Q: What does r2SCAN give for InPd₂SnBi (space group C2/m)?
A: The cell parameter a is 13.59 Å, the lattice parameter b is 4.394 Å, the c is 9.778 Å, the volumetric mass density is 9.631 g/cm3, the mean nearest-neighbour distance is 2.730 Å and the angle β between the conventional lattice vectors a and c is 129.3 degrees.

Q: What does r2SCAN give for Al₂B₂P₃Sb (space group R3m)?
A: The cell parameter a is 3.669 Å, the c is 36.56 Å, the volumetric mass density is 3.392 g/cm3, the mean nearest-neighbour distance is 2.125 Å and the minimum nearest-neighbour distance is 1.939 Å.

Task: estimate the r2SCAN result for TiPt₈ (space group I4/mmm).
Answer: cell parameter a 8.350 Å and c 3.912 Å
As measured, it has a = 8.312, c = 3.897 Å (diffraction).

Task: estimate the r2SCAN result for In₃Ga₄P₇ (space group R3m).
Answer: cell parameter a 3.990 Å and c 68.78 Å

Task: estimate the r2SCAN result for K₂NaMnCl₆ (space group I4/m).
Answer: cell parameter a 6.885 Å and c 10.71 Å

Q: What does HSE06 give for In₃GaAl₂N₆ (space group C2)?
A: The cell parameter a is 10.40 Å, the lattice parameter b is 4.685 Å, the c is 6.662 Å, the volumetric mass density is 5.938 g/cm3, the mean nearest-neighbour distance is 1.963 Å and the angle β between the conventional lattice vectors a and c is 107.9 degrees.

Task: estimate the r2SCAN result for an Y-on-Pt substitution in Pt₂Al₃ (space group P-3m1) (1 in 12).
Answer: cell parameter a 4.269 Å, c 5.284 Å, doped-site bond distance d_avg, averaged over the 11 nearest neighbours 2.995 Å and ΔV_atom/V_atom 4.636 %

Q: What does r2SCAN give for a Si-on-Ge substitution (site 1 of 3) in Pt₂Ni₁₂Ge₇ (space group P-6) (1 in 14)?
A: The cell parameter a is 10.04 Å, the c is 2.928 Å, the doped-site bond distance d_avg, averaged over the 9 nearest neighbours is 2.392 Å and the ΔV_atom/V_atom is -0.490 %.